Computed values

## vanadyl molybdate (P4/n, #85), on the r2SCAN+U+rVV10 structure
PBEsol with its own U and V results
spin moment of V: 0.70 μB
experimental value: ordered moment 0.41 μB (for V, 2 K, neutron powder diffraction)

## vanadium(III) oxychloride (Pmmn, #59)
PBE+U results
spin moment of V: 1.52 μB
experimental value: ordered moment 1.3 μB (for V, roughly, at 2 K, by neutron diffraction, on a powder)

## LaVI5O16 (P2_1/c, #14)
BLYP results
spin moment of V: 0.65 μB

## C15 ZrV2 (Fd-3m, #227)
HSE06 hybrid DFT results
spin moment of V: 1.82 μB

## tetravanadium heptoxide (P-1, #2)
r2SCAN+rVV10 results
spin moment of V: 1.28 μB

## full-Heusler Ru2VGe
LAK results
spin moment of V: 1.06 μB

## vanadium(III) chloride (R-3, #148)
AM05 results
remark: it relaxed far from the starting structure
spin moment of V: 1.72 μB

## Magnéli phase V5O9
AM05 results
spin moment of V: 1.19 μB

## sodium vanadium oxide NaV2O4 (C2/c, #15)
r2SCAN+D4 results
spin moment of V: 1.15 μB

## A15 trivanadium silicide (Pm-3n, #223)
PBE0 results
spin moment of V: 0.00 μB

## D022 VPt3
r2SCAN meta-GGA results
spin moment of V: 1.37 μB
spin moment of Pt: 0.10 μB
experimental value: VPt3 (phase not stated): ordered moment 1 μB (for V, 1.7 K, atomically ordered)

## alpha-VIr
MS2 results
spin moment of V: 0.42 μB

## V2CAs MAX phase
AM05 results
spin moment of V: 0.00 μB

## KV4O10 (Cmcm)
revPBE+D3 results
spin moment of V: 0.19 μB

## V6O13 (C2/m)
HSE06 hybrid DFT results
spin moment of V: 0.82 μB
spin moment of O: 0.23 μB

## cubic GaV4Se8
revPBE+D3 results
spin moment of V: 1.15 μB

## L21 Ni2VSn
PBE+D3 results
spin moment of V: 0.93 μB

## cubic GaV4S8
DFT-LDA results
spin moment of V: 0.00 μB
experimental value: GaV4S8 (R3m): ordered moment 0.3 μB (for V, the larger of two sites' moments, at 1.5 K, by neutron diffraction, on a powder)

## barium vanadium oxide BaV6O11 (P6_3/mmc, #194)
BEEF-vdW results
spin moment of V: 1.36 μB

## rock-salt VN (Fm-3m)
PBE+U results
spin moment of V: 1.37 μB

## cubic vanadium monoxide
MS2 results
spin moment of V: 1.99 μB

## natalyite (NaVSi2O6)
LAK results
spin moment of V: 1.52 μB

## 1T-VSe2 (P-3m1)
PBE+U results
spin moment of V: 1.47 μB

## Pb2(VO)3(SeO3)5 (Pnma, #62)
revPBE+D3 results
remark: D3 may have made this false
spin moment of V: 0.66 μB